Calculated properties

| formula | symmetry | system | functional | remark | result | measured |
|---|---|---|---|---|---|---|
| Ba2FeWO6 double perovskite | Fm-3m | - | r2SCAN | - | magnetic moment 0.40 μB per atom | - |
| W9Al | P4/m | - | r2SCAN | - | formation energy 0.04 eV per atom | - |
| Be15In2Ge15N32 | P1 | - | HSE06 | - | strongest infrared line in HSE06 683 cm⁻¹; strength of the strongest infrared line in HSE06 2839 km/mol per formula unit; strength per volume of all the infrared lines in HSE06 104.81 km/mol per Å³; share of the strongest infrared line in the strength of all, in HSE06 4 %; highest vibration at Γ, without the longitudinal shift, in HSE06 898 cm⁻¹ | - |
| Cu2CdGe3S8 | R-3m | - | HSE06 | - | theoretical least direct gap 1.22 eV; theoretical band gap with spin-orbit coupling 0.99 eV | - |
| wurtzite CdS | P63mc | - | HSE06+D3 | - | volume 24.5 Å³ per atom | volume 25.12 Å³/atom (diffraction) |
| Zn23BeS23 | P1 | - | LDA | - | bulk modulus 73 GPa | - |
| Li5Ga11Sb6SiSe9S3 | P1 | - | r²SCAN+rVV10 | - | theoretical band gap 1.50 eV | - |
| LiMgBeAl2PTe4 | P21 | - | r2SCAN | - | magnetic moment 0.00 μB per atom | - |
| Hg3V2O6 | P-1 | (01-1) surface | r²SCAN+rVV10 | - | ionization energy 7.09 eV | - |
| Ag2CdSiSe3S | Cm | - | r²SCAN+rVV10 | - | shear modulus 14 GPa; Young's modulus 38 GPa | - |
| Hg2Cd2TeSe3 | C2 | temperature: 300, mass of: Cd, mass: 200.6 | Boltzmann equation in r²SCAN+rVV10, with Cd's mass set to 200.6 | - | share of the lattice thermal conductivity that is tunnelling between modes at 300 K by the Boltzmann equation in r2SCAN, with one element's mass changed 18.88 %; share of the heat-carrying phonons' scattering that is by four-phonon collisions at 300 K by the Boltzmann equation in r2SCAN, with one element's mass changed 46.2 %; free path beyond which half of the heat is carried at 300 K by the Boltzmann equation in r2SCAN, with one element's mass changed 4.5 nm; lattice thermal conductivity along a at 300 K by the Boltzmann equation in r2SCAN, with one element's mass changed 0.50 W/(m K); lattice thermal conductivity along b at 300 K by the Boltzmann equation in r2SCAN, with one element's mass changed 0.54 W/(m K); lattice thermal conductivity along c at 300 K by the Boltzmann equation in r2SCAN, with one element's mass changed 0.48 W/(m K) | - |
| ordered In0.75Al0.25P | P-43m | - | r²SCAN+rVV10 | - | formation energy -0.44 eV per atom | - |
| Bi2SeS2 | Pnma | - | r²SCAN+rVV10 | - | density 7.14 g/cm³; energy above competing phases 4 meV/atom; cohesive energy 3.23 eV/atom | - |
| ZnGaAl2SiN5 | P21 | (100) surface plane | r2SCAN | - | surface energy 2.16 J/m² | - |
| Na2CoCuAl4Si2 | I4/mmm | - | r2SCAN | - | formation energy -0.18 eV per atom | - |
| K2PtTe2 | Immm | (130) surface | r²SCAN+rVV10 | - | surface energy 0.43 J/m² | - |
| Er3Zn4Si4 | P-3m1 | - | r²SCAN, with faces that a learned potential relaxed and DFT didn't | - | formation energy of a 5 nm particle, from slabs that a learned potential relaxed and DFT didn't -0.354 eV per atom | - |
| CsNd2CuSe3S | Cmcm | elements: metals | HSE06 | another defect is cheaper | energy of the cheapest swap of two unlike atoms 2.34 eV | - |
| La2Ni2Ir | C2/m | - | r2SCAN | - | density 9.41 g/cm³; cohesive energy 5.13 eV/atom; states at Fermi level 0.533 per eV per atom | - |
| Cr2MoO6 | P321 | - | r²SCAN+U | - | volume 10.2 Å³ per atom | - |
| Hf2N2Po | Immm | (001) surface plane | r2SCAN | - | ionization energy 4.85 eV | - |
| 2H-niobium diselenide | - | no spin | r²SCAN+rVV10 | - | theoretical band gap 0.00 eV | NbSe2 (P63/mmc): band gap 0 eV (a metal, no gap) |
| ordered BeSe0.75S0.25 | Pmn21 | carriers: holes | HSE06 with spin-orbit coupling where it matters, averaged at 300 K, over all directions | - | mean hole mass in HSE06 0.66 mₑ | - |
| Ga4Cr5Se12 | P2/m | - | r²SCAN+rVV10 | the magnetic order is undecided | largest atomic moment 3.54 μB; magnetisation 0.45 T; size of the spin polarisation at Fermi level 76 %; lead of parallel spins over the best other order -1 meV per magnetic atom | - |
| Na4InO | F-43m | - | r2SCAN | - | density 2.62 g/cm³; energy above competing phases 155 meV/atom; cohesive energy 2.20 eV/atom; states at Fermi level 0.22 per eV per atom | - |
| Cs2Nb7O18 | P-3m1 | - | r2SCAN | - | formation energy -2.87 eV per atom | - |
| VPt8 | I4/mmm | - | r2SCAN | the magnetic order is undecided | largest atomic moment 0.58 μB; magnetisation 0.01 T; size of the spin polarisation at Fermi level 13 %; lead of parallel spins over the best other order 2 meV per magnetic atom | - |
| NiIn14Ge6S28 | P-1 | - | r²SCANh | - | density 4.50 g/cm³; energy above competing phases 88 meV/atom | - |
| yttrium orthoaluminate | Pbcm | - | r2SCAN | - | formation energy -3.61 eV per atom | YAlO3 (perovskite, Pnma): formation enthalpy -1813.4 kJ/mol, or -3.7589 eV/atom (298 K) |
| Cd2PoSe | I-42d | - | HSE06 | - | magnetic moment 0.00 μB per atom | - |
| InGaW6Te6 | Pm | - | r2SCAN | - | density 9.27 g/cm³; energy above competing phases 129 meV/atom; cohesive energy 4.82 eV/atom | - |
| NaSc6OsBr12 | R-3 | - | r2SCAN | - | largest atomic moment 0.24 μB; magnetisation 0.00 T; lead of parallel spins over the best other order -3 meV per magnetic atom | - |